DFT results

Mo3S5Se (Cm), 2D form, thickness of 2 layers; HSE06@PBE (remark: doubtful); electron affinity: 4.00 eV
indium monophosphide(110) surface, film thickness 12.5 Å; r2SCAN (remark: doubtful: it includes the strain energy of another functional's geometry); surface energy: 0.72 J/m²; vs measured: surface energy = 0.86 J/m² (single crystal, (110) face, indentation bend fracture)
GePt2Si (Pmma); PET-MAD-S 1.6 (machine-learned potential) (remark: without LO-TO splitting); highest zone-center phonon: 321 cm⁻¹
IrPd(10-11) surface (R-3m), film thickness 9.5 Å; PBE; mean distance to the nearest neighbour: 2.675 Å; distance between the film's outermost nuclei: 8.928 Å; shortest distance between two atoms: 2.611 Å
Fe2Ni9Pt (P-3m1); EAM (force field); shear modulus (Hill average): 72.82 GPa; Young's modulus (Hill average): 192.7 GPa; elastic constant C11: 312.6 GPa; elastic constant C12: 132.6 GPa; elastic constant C13: 103.5 GPa; elastic constant C33: 332.5 GPa
Ga3PAsSb (P3m1); PET-MAD-S 1.6+D3(BJ) (machine-learned potential); volume: 23.5 Å³ per atom
FeMn(110) surface (Pm-3m), film thickness 5.9 Å; rSCAN (remark: doubtful: it includes the strain energy of another functional's geometry); surface energy: 2.66 J/m²
CoSi3Th (I4mm), neutral vacant cobalt site, vs. pure elements, 25 atoms/cell; r2SCAN+rVV10; formation energy: 2.95 eV
SiSn (Pmma); PBEsol; density of states within about 0.2 eV of the Fermi level: 0.138 states/eV per atom
aluminium antimonide, film, in (100) orientation,, ca. 14 Å thick; PBE; lattice constant a: 3.139 Å; lattice constant b: 5.466 Å; mean distance to the nearest neighbour: 2.809 Å; height between the outermost atoms: 11.24 Å
B1 hafnium(III) nitride(001) surface, film thickness 9.0 Å; WC (remark: doubtful: it includes the strain energy of another functional's geometry); surface energy: 1.73 J/m²
Ga2In5N7 (R3m); PET-MAD-S 1.6+D3(BJ) (machine-learned potential); elastic constant C44: 50.93 GPa
Ag4GeLi2Sn (R-3m), neutral germanium-on-lithium antisite defect, 32-atom supercell; PBEsol; mean outward shift of the defect site's first shell of neighbours: 0.041 Å; largest shift of a host atom: 0.195 Å
CNb2S MAX phase; PBEsol; lattice constant a: 3.266 Å; lattice constant c: 11.56 Å; density: 7.152 g/cm³; mean distance to the nearest neighbour: 2.289 Å; shortest distance between two atoms: 2.189 Å; vs measured: a = 3.278, c = 11.49 Å (powder XRD)
Al2As2In3Sb3 (Imm2); PBE; formation energy: -0.19 eV per atom
PdPb2Sn2 (P2/c), (100) surface, 12.0 Å film; PBE; work function: 3.86 eV